Calculated properties

- NaIrS2 (P-3m1): PBEsol enthalpy of formation -0.7 eV/atom
- AuCl (aurous chloride) (No. 141), (001)-plane biaxial strain: +1.5%: r2SCAN length of lattice vector a 7.013 Å, lattice constant c 8.523 Å, mass per unit volume 7.366 g cm⁻³, εzz (z normal to the (001) plane) -1.175 %; vs experiment: unstrained AuCl (I41/amd): density = 7.57 g/cm³; unstrained AuCl (tetragonal, I41/amd): a = 6.743, c = 8.694 Å
- SrLa2ZrO6 (No. 146): HSE06 volume per atom 16 Å3/atom
- NbSiBi (No. 129): BLYP electronic density of states near the Fermi level (within about 0.2 eV) 0.401 states/eV per atom
- CdZn3SeTe3 (Amm2), +1% biaxial strain in the (010) plane: HSE06 calculated E_gap 1.7 eV
- VS2 (vanadium(IV) sulfide) (No. 186): PBEsol+DMFT (remark: not the ground state) largest lasting magnetic moment of any d shell in the paramagnetic regime 0.428 μB, maximum instantaneous local moment of a d shell 1.838 μB, quasiparticle mass enhancement factor m*/mb 1.429
- Rh7Ga (No. 225): AM05 volume per atom 13 Å3/atom
- HgV2O6 (mercury(II) metavanadate) (No. 12): PET-OMat-S (machine-learned potential) volume per atom 16 Å3/atom; vs experiment: HgV2O6 (Pbca): volume = 11.69 Å³/atom (293 K, diffraction)